r2SCAN meta-GGA gives V3Mn6AlSi2 (space group #71) a volume of 13.3 Å³/atom. Measurements on Ta (P-421m) find a volume of 18.44 Å³/atom (295 K, diffraction). r2SCAN meta-GGA gives Ta (space group Cmmm) (no spin) a volume of 18.5 Å³/atom. r2SCAN+U gives Fe3GaO4F4 (space group #11) a volume of 10.8 Å³/atom. r2SCAN meta-GGA predicts that RbN (space group #12) has a volume of 25.5 Å³/atom.